Computed values

| formula | space group | system | method | volume [Å³ per atom] | experiment |
|---|---|---|---|---|---|
| cubic Mg₂LaCu | F-43m | - | LDA | 21 | - |
| monoclinic SrP₃ | C2/m | - | PET-OMat-S (machine-learned potential) | 23 | - |
| NbPd2 | Immm | - | TM | 15 | - |
| tetragonal Pd₂CuAl₃ | P4/mmm | - | PET-OMat-S (machine-learned potential) | 14 | - |
| tetragonal Mg₄LaAg | P4/mmm | - | MACE-MPA-0 (machine-learned potential) | 24 | - |
| rhombohedral InGa₃AlP₅ | R3m | - | B3LYP | 22 | - |
| rhombohedral Al₇P₂N₃Sb₂ | R3m | - | PET-MAD-S 1.6 (machine-learned potential) | 17 | - |
| monoclinic HfSnSe₄ | C2/m | - | optPBE-vdW | 27 | - |
| hexagonal Sr₂NiCuSb₂ | P-6m2 | (0001) plane strained biaxially by +1.2% | LDA | 24 | - |
| tetragonal NbZn₂Ga | P4/mmm | under uniaxial strain of -1.5% in the [100] direction | GGA-PBEsol | 15 | - |
| orthorhombic Ti₄AuAg | Cmmm | - | OFR2 | 17 | - |
| tetragonal LaYV₂O₈ | I-4 | (100) plane strained biaxially by -1% | GGA-PBEsol | 12 | - |
| L12 NbRh₃ | - | (110) plane strained biaxially by +3% | HSE12 | 15 | unstrained NbRh3 (Pm-3m): volume = 14.34 Å³/atom (diffraction) |
| Ca6InGaO2 | Fm-3m | - | PBEsol+D3(BJ) | 21 | - |
| MgZnO2 | P-4m2 | -3% biaxial strain in the (001) plane | MS2 | 12 | - |
| tetragonal V₂Si | I4/mcm | - | r2SCAN+SOC | 13 | - |
| delafossite copper gallium oxide | R-3m | (10-10) plane strained biaxially by +0.5% | LDA | 11 | unstrained CuGaO2 (R-3m): volume = 11.32 Å³/atom (diffraction) |
| α-germanium selenide | Pnma | - | r2SCAN+rVV10 | 24 | volume = 22.57 Å³/atom (diffraction) |
| tetragonal Al₄GaNAs₄ | I-4 | - | HSE06 | 20 | - |
| orthorhombic TaWMo₂ | Cmmm | - | r2SCAN+D3(BJ)-ATM | 16 | - |
| monoclinic silicon | C2/m | under uniaxial strain of +1% in the [100] direction | GGA-PBEsol | 21 | unstrained Si (Fd-3m): volume = 20.02 Å³/atom (298 K, diffraction) |
| In2S2BrI | Pmm2 | - | PET-OMat-S+D3(BJ) (machine-learned potential) | 28 | - |
| Ni2CuAl2 | P3m1 | - | r²SCAN | 13 | - |
| sulvanite-type copper vanadium telluride | P-43m | - | PET-OMAD-S+D3(BJ) (machine-learned potential) | 23 | - |
| Ta2NbRu | P4/mmm | - | optPBE-vdW | 17 | - |
| monoclinic WRuSiGe₃ | Cm | - | PET-OMAD-S (machine-learned potential) | 14 | - |
| tetragonal CaMgLaAg | P4mm | - | PET-OMat-S (machine-learned potential) | 29 | - |
| cubic HfNi₃ | Pm-3m | - | revTPSS | 12 | - |
| Hf2ZrPbO8 | I-4 | - | SevenNet-l3i5 (machine-learned potential) | 12 | - |
| trigonal MgLaAg₂Hg₂ | P-3m1 | - | r²SCAN | 23 | - |
| TiPtSi | F-43m | - | r²SCAN | 17 | - |
| galena (lead sulfide) | - | (111) plane strained biaxially by -2% | r2SCAN0 | 26 | unstrained PbS (Fm-3m): volume = 25.86 Å³/atom (120 K, diffraction) |